Simulation summary

| crystal | symmetry | system | experiment | theory | result |
|---|---|---|---|---|---|
| brownmillerite Ca2Al2O5 | - | substitutional nitrogen impurity at the oxygen site | - | the study of a defect (r²SCAN+rVV10, along one configuration coordinate) | defect Huang-Rhys factor S 17.3; acceptor-related photoluminescence bandwidth (room temperature) 0.73 eV |
| beta-As2Te3 | - | - | As2Te3 (C2/m): volume = 28.25 Å³/atom (diffraction) | r²SCAN+rVV10 | atomic volume 28.3 Å³/atom |
| hexagonal Sc2MgO (10-12) | P6_3/mmc | - | - | r2SCAN | surface energy σ 1.11 J/m2 |
| tetragonal Zr2Sb2H | P-4m2 | - | - | r2SCAN | enthalpy of formation -0.65 eV/atom |